Calculated properties

lanthanum orthoniobate (P2/c) by PBE -> calculated E_gap 3.42 eV; vs measured: LaNbO4 (monoclinic fergusonite, C2/c): band gap 4.35 eV (powder, UV-vis diffuse reflectance)
HfPtSe4 (P2/m), (100) biaxial strain, ε = -3.6% by r²SCAN+rVV10 -> calculated E_gap 0.00 eV
AlO6Pb2Ta (P4/mmm) by LDA -> calculated E_gap 1.30 eV
ordered GaP0.5As0.5 (Cm), (001) biaxial strain, ε = +4.5% by HSE06@PBE -> calculated E_gap 0.74 eV; vs measured: unstrained GaP0.5As0.5 (alloy, F-43m): band gap 2.0 eV (300 K)